Simulation summary

Formula, Symmetry, Case, Theory, Remark, Result, measured
AgAl5, Pmmm, -, PET-OMat-S (machine-learned potential), -, min. optical phonon freq. at Γ (imag. as negative) 73.35 cm^-1, -
pyrite-type stannic oxide, -, -, HISS, -, theoretical band gap 4.09 eV, SnO2 (P42/mnm): band gap = 3.54 eV
Pd7Cu, Fm-3m, -, DFT-r2SCAN, -, theoretical band gap 0.00 eV, -
Ti3MoCuNi, I4/mmm, -, DFT-r2SCAN, -, E_form -0.19 eV per atom, -
Sr2CaSe3, P-3m1, -, MACE-MPA-0 (machine-learned potential), -, VRH shear modulus G 29.39 GPa; VRH Young's modulus 72.33 GPa; c11 82.03 GPa; c12 24.07 GPa; c13 28.46 GPa; c33 76.71 GPa, -
LiAg3TiSeS3, R3m, -, DFT (LDA), doubtful: it includes the strain energy of another functional's geometry, mixing energy relative to LiAg3TiSe4 and LiAg3TiS4 in the P-43m structure -0.974 meV atom⁻¹, -
HgMn3S2Te2, R3m, -, optB88-vdW, not the ground state, magnetization M 1.85 μB per atom, -
Y2Pt2Te, P-6m2, -, DFT-HSE06, -, theoretical band gap 0.00 eV, -
Ti3Cu2, I4/mmm, -, HSEsol, -, theoretical band gap 0.00 eV, -
Be3CdZn3S7, R3m, -, DFT-PBEsol, -, "min. optical phonon freq. at Γ (imag. as negative) 35.48 cm^-1; relative permittivity ε_r (electronic contribution, averaged over directions) 5.859; directionally averaged lattice thermal conductivity κ_L at room temperature 11.98 W/mK; κ_L (⊥ c, 300 K) 14.54 W/mK; lattice thermal conductivity κ_L along c at room temperature 6.866 W/mK; isotopically pure lattice thermal conductivity κ_pure at room temperature, averaged over x, y and z 12.61 W/mK", -
Cu2MnZrO4, Amm2, -, DFT-PBEsol, -, volume 12.5 Å3/atom, -
TiTaWGa, F-43m, lattice fixed to that of TiTaWAl, DFT-r2SCAN, "doubtful: the average over energy may be far from the value at the Fermi level itself, and can even change the other way", density of states within about 0.2 eV of the Fermi energy 0.368 states/eV per atom, -
KSrCO3F, P-6m2, -2% biaxial strain in the (0001) plane, SevenNet-0 (machine-learned potential), -, volume 16.1 Å3/atom, "unstrained KSrCO3F (P-6m2): volume = 16.07 Å³/atom (293 K, diffraction)"
CsNaLiTaS4, I-4, at 3 GPa, rev-vdW-DF2, -, volume 25.3 Å3/atom, -
Cd2Zn2S3Te, R3m, -2% (0001) biaxial strain, SG4, -, min. optical phonon freq. at Γ (imag. as negative) 17.63 cm^-1, -
TiVZn4, F-43m, -, DFT-PBEsol, not the ground state, density of states within about 0.2 eV of the Fermi energy 0.959 states/eV per atom; spin polarization around the Fermi energy -52.70 %; largest atomic spin magnetic moment 1.657 Bohr magnetons, -